Hf2CO [P-3m1] by SevenNet-0 (machine-learned potential) -> elastic stiffness coefficient c44 53.74 GPa, νH 0.331, longitudinal sound velocity vl (polycrystalline) 4.621 km s⁻¹, transverse sound velocity vt of the polycrystalline aggregate 2.324 km s⁻¹, elastic-constant Debye temperature TD 336.2 K
thallium bismuth selenide (TlBiSe2) [R-3m] by PBEsol -> a-axis lattice constant 4.240 angstrom, c 22.17 angstrom, density ρ 8.246 g/cm3, average nearest-neighbor distance ⟨dNN⟩ 3.010 angstrom [experimental value: a = 4.24, c = 22.33 Å (rhombohedral, hexagonal axes)]
rhombohedral BaTiO3 [R3m] by PBEsol (remark: without LO-TO splitting) -> highest Γ-point phonon frequency 513 cm⁻¹ [experimental value: highest zone-centre phonon 522 cm⁻¹ (single crystal, Raman scattering)]
AlTi2N [P63/mmc], -3% biaxial (0001) strain at constant perpendicular cell length by PBEsol -> average nearest-neighbor distance ⟨dNN⟩ 2.215 angstrom, shortest N–neighbor distance in the first coordination shell 2.030 angstrom, longest N bond length in the first coordination shell 2.030 angstrom
B2 GaNi, at the lattice parameters of NiAl by PBEsol -> net magnetic moment μ 0.00 μ_B/atom
tr3-calcium disilicide, uniaxial strain ∥ [11-20]: -2.4% by PBEsol -> ρ(300 K) 32.9 μΩ·cm [experimental value: unstrained CaSi2 (3-layer polytype, R-3m): resistivity 33.2 μΩ cm (polycrystal, 273 K)]
W2TaMo [P4mm] by EAM (force field) -> Voigt–Reuss–Hill shear modulus 120.5 GPa, Young's modulus (Voigt–Reuss–Hill average) 313.2 GPa, elastic stiffness coefficient c11 407.6 GPa, elastic stiffness coefficient c12 184.8 GPa, elastic stiffness coefficient c13 187.2 GPa, elastic stiffness coefficient c33 411.8 GPa
Ru5Ir [P-6m2] by LDA -> mean atomic volume 13.3 Å³ per atom
HfTiO4 [I41/amd] by r2SCAN -> heat of formation -3.51 eV per atom [experimental value: HfTiO4 (orthorhombic alpha-PbO2 type, disordered, Pbcn): formation enthalpy -2034 kJ/mol (powder, 298 K, oxide-melt solution calorimetry with tabulated oxide enthalpies)]
AlCu2Ni [F-43m] by PBEsol -> elastic stiffness coefficient c44 125.2 GPa, Drude ħω_p (rms average over x, y and z) 7.873 eV, orientation-averaged ρλ product 6.660 10⁻¹⁶ Ω m², νH 0.388
AlGaN2 [P4/mmm], uniaxial strain ∥ [110]: +0.75% by PBEsol -> transverse sound velocity vt of the polycrystalline aggregate 5.585 km s⁻¹, elastic-constant Debye temperature TD 885.6 K
L10 PdZn [P4/mmm] by PBEsol -> 300 K lattice-scattering resistivity in the basal plane 4.821 μΩ·cm, phonon-limited resistivity along the c axis at 300 K 2.643 μΩ·cm, λep 0.166, electron mean free path (EMFP) at 300 K 31.54 nm
LaCo2B2 [I4/mmm], +3% uniaxial strain along [001] by CHGNet 0.3.0 (machine-learned potential) (remark: without LO-TO splitting) -> highest Γ-point phonon frequency 545 cm⁻¹
B2AlAs3 [I-4m2] by PBE0 -> theoretical min. direct gap 2.082 eV
TaZrC2 [I41/amd] by PBEsol -> density ρ 10.48 g/cm3, average nearest-neighbor distance ⟨dNN⟩ 2.248 angstrom, a-axis lattice constant 4.541 angstrom, c 9.100 angstrom, ⟨d⟩ from the Ta site to its 6 NNs 2.260 angstrom
Nb3Sb [Pm-3n] by PBEsol -> a-axis lattice constant 5.237 angstrom, density ρ 9.261 g/cm3, average nearest-neighbor distance ⟨dNN⟩ 2.696 angstrom [experimental value: a = 5.262 Å (A15), density 9.126 g/cm³ (β-W)]
CuAl [P63/mmc] by r2SCAN -> ρ(300 K) 7.8 μΩ·cm [experimental value: CuAl (C2/m): resistivity 8.7 μΩ cm (295 K)]
VSe [P63/mmc] by PBEsol (remark: not the ground state) -> electronic DOS in a window of about ±0.2 eV centered on the Fermi energy 0.997 states/eV per atom, spin polarization near the Fermi level 42.21 %, largest local magnetic moment (spin contribution) 1.684 μB, Drude ħω_p (rms average over x, y and z) 3.615 eV, in-plane Drude plasma frequency 2.679 eV, c-axis unscreened plasma energy 4.985 eV
CsCl-type YMg by r2SCAN -> mean atomic volume 27.8 Å³ per atom [experimental value: volume 27.65 Å³/atom (diffraction)]
PtRuHfSi2 [I-4m2] by PET-OMat-S (machine-learned potential) -> Voigt–Reuss–Hill shear modulus 83.73 GPa, Young's modulus (Voigt–Reuss–Hill average) 220.1 GPa, elastic stiffness coefficient c11 291.0 GPa, elastic stiffness coefficient c12 174.6 GPa, elastic stiffness coefficient c13 123.2 GPa, elastic stiffness coefficient c33 352.8 GPa
monteponite (cadmium(II) oxide), (111) in-plane biaxial strain of +1.5% by r2SCAN (remark: without LO-TO splitting) -> highest Γ-point phonon frequency 254 cm⁻¹ [experimental value: unstrained CdO (rocksalt, Fm-3m): highest zone-centre phonon 262 cm⁻¹ (infrared measurements)]
B1 scandium arsenide, (001) in-plane biaxial strain of +2% by PBEsol -> out-of-plane (c-axis) ρλ product 37.98 10⁻¹⁶ Ω m², E_strain 10.85 meV atom⁻¹, average in-plane stress (σxx + σyy)/2 (tensile > 0) 4.187 GPa
Mo2TiCN2 [P-6m2] by PBEsol -> bulk modulus 346 GPa
ZnMgSe2 [P3m1], (0001) in-plane biaxial strain of -1% by PBEsol -> hole eff. mass (directional harmonic avg.) 0.340 m_e, E_strain 1.607 meV atom⁻¹, average in-plane stress (σxx + σyy)/2 (tensile > 0) -1.006 GPa